crystal; symmetry; case; theory; remark; result; experimental value
CsCl-type LaMg; -; -; RPBE; -; average volume per atom 32.2 Å^3/atom; volume = 31.17 Å³/atom (diffraction)
orthorhombic Ba₂FeO₆V; Pmm2; biaxial ε∥ = -4.5%, (100) plane; PBEsol; -; average volume per atom 11.5 Å^3/atom; -
orthorhombic SSeTi₂; Imm2; biaxial ε∥ = +0.75%, (100) plane; PBEsol; -; average vF 2.190 10⁵ m/s; -
ScYN2; P4/mmm; on the lattice of GdYN2; LAK; -; calculated smallest valence-to-conduction band gap at the same k-point 0.765 eV; -
rhombohedral LiNaNb₂O₆; R3; biaxial ε∥ = -2.4%, (0001) plane; PBEsol; doubtful: the result may have an error that comes from the set-up or the analysis; CBM effective mass 1.61 m₀; -
monoclinic Mo₅Si₆Sr₅; Cm; -; AM05; doubtful: it includes the strain energy of another functional's geometry; ΔHf 0.07 eV atom⁻¹; -
tetragonal SeTe₂Zn₃; I4̄m2; -; PBEsol; doubtful; static εr 11.4; -
cubic InLi₂Tm; Fm3̄m; -; PBEsol; -; "electronic DOS in a window of about ±0.2 eV centered on the Fermi energy 2.491 states/eV per atom; average vF 0.913 10⁵ m/s; spin polarization around the Fermi energy -84.75 %; maximum atom-resolved spin moment 1.356 μB"; -